Calculated properties

PtAg5 (space group P-62m) by r2SCAN meta-GGA -> theoretical band gap 0.0 eV
Mg4CdHgZn2Se8 (space group Pm) by r2SCAN50 -> theoretical band gap 4.2 eV
Ir₂S₃ (space group Pbcn) by DFT (PBEsol) -> theoretical band gap 0.8 eV
SrRuSi₃ (space group I4mm), (100) face, 6.3 Å film by HSEsol -> theoretical band gap 0.0 eV
BaSrHfSe4 (space group Pm) by HSE06 hybrid DFT -> theoretical band gap 3.0 eV
V₂Pt (space group I4/mmm), (101) face, 12.9 Å film by r2SCAN+SOC -> theoretical band gap 0.0 eV
RhBr₃ (space group C2/m), 2D slab, 4 layers by HSE06+D3 -> theoretical band gap 2.7 eV
monoclinic PbSeO₄, (001) face, 3.5 Å film by HISS+SOC -> theoretical band gap 5.5 eV; vs observed: bulk PbSeO4 (P21/c): band gap = 4.3 eV (powder, diffuse reflectance)